1. CaRh2P2 in I4/mmm, #139: r2SCAN meta-GGA formation energy per atom -1.06 eV per atom
2. Sc3Mg3In2 in P4/mmm, #123: r2SCAN meta-GGA formation energy per atom -0.29 eV per atom
3. Cs3ScV2O8 in P-3m1, #164: r²SCAN+rVV10 formation energy per atom -2.82 eV per atom
4. Mg2HgSe3 in Cc, #9: r²SCAN+rVV10 formation energy per atom -1.03 eV per atom
5. Sb2SiTe4 in R-3m: rev-vdW-DF2 formation energy per atom -0.03 eV per atom
6. Ti2VC3 in P-3m1: r2SCAN meta-GGA formation energy per atom -0.84 eV per atom
7. Ti16NiSi31 in C2: r2SCAN meta-GGA formation energy per atom -0.50 eV per atom
8. chalcopyrite BeSnAs2 in I-42d: r2SCAN meta-GGA formation energy per atom -0.25 eV per atom
9. Cu2IrO6 in Pnnm, #58: r2SCAN meta-GGA formation energy per atom -0.56 eV per atom
10. rock-salt PrN: r2SCAN meta-GGA formation energy per atom -1.50 eV per atom; vs measured: formation enthalpy -321.3 kJ/mol (powder, 298 K, oxide melt solution calorimetry)
11. In2WO6 in P2_12_12_1, #19: HSE06 hybrid DFT formation energy per atom -1.83 eV per atom
12. Y5CS4 in I4/m, #87: GGA-PBEsol formation energy per atom -1.86 eV per atom
13. La3Al5O12 garnet: r2SCAN meta-GGA formation energy per atom -3.47 eV per atom
14. MgTlAs in P2_1/m, #11, spin polarization neglected: optB86b-vdW formation energy per atom -0.35 eV per atom
15. Sc3Fe4Ge4 in Immm, #71: r2SCAN meta-GGA formation energy per atom -0.49 eV per atom
16. NaYSe2 in R-3m, #166: r²SCAN+rVV10 formation energy per atom -2.00 eV per atom